DFT results

According to RPBE+U, B2Cu2O6Sr (I4/mcm) (remark: not the ground state; doubtful) has a largest on-site spin moment of 0.720 μ_B.
At the PBE+U level, perovskite F3MnRb (Pm-3m) shows a largest on-site spin moment of 4.635 μ_B.
At the PBE+U level, Ca3Mn2InO8 (Pmm2) shows a largest on-site spin moment of 3.500 μ_B.
At the PBE+U level, cesium copper iron oxide (Cs2Cu3FeO4) (Ibam) shows a largest on-site spin moment of 4.060 μ_B.
According to PBE+U, sodium manganese iron fluoride (Na2MnFeF6) (P4/mbm) has a largest on-site spin moment of 4.660 μ_B.
According to LDA, VOCl (P2/c) has a largest on-site spin moment of 1.390 μ_B. Experiment gives it an ordered moment of 1.3 μB (monoclinic low-temperature phase, P112/n, for V, 2 K, neutron powder diffraction).
At the PBEsol level, a free-standing 2D crystal of cadmium manganese chloride (CdMnCl4) (+3.6% biaxial strain in its plane) shows a largest on-site spin moment of 4.341 μ_B, a strain energy per atom of 11.56 meV/atom and a mean normal membrane stress (tension positive) of 1.406 N/m.
According to r²SCAN, potassium strontium nickel oxide (KSrNiO3) (Cmce) has a largest on-site spin moment of 1.770 μ_B.
According to PBE+U, BO5SrV (P3_121) has a largest on-site spin moment of 0.000 μ_B.
According to vdW-DF-cx, scandium gold iron oxide (ScAu2FeO4) (C2/m) has a largest on-site spin moment of 3.841 μ_B.
According to PBE, NaEuGa6 (P4/mmm) has a largest on-site spin moment of 6.456 μ_B.
At the BLYP level, Sr2CoWO6 (I4/m) shows a largest on-site spin moment of 2.520 μ_B. Experimentally, Sr2CoWO6 (P21/c) has an ordered moment of 2.35 μB (powder, for Co, 4 K, neutron diffraction).